(100)-oriented ordered GaP0.4Sb0.6 surface in Imm2, orthorhombic, 8.3-Å-thick slab; HSEsol; computed band-gap energy 1.4 eV; vs experiment: GaP0.4Sb0.6 (alloy, zinc blende, F-43m): band gap = 1.04 eV (film, 300 K, spectroscopic ellipsometry)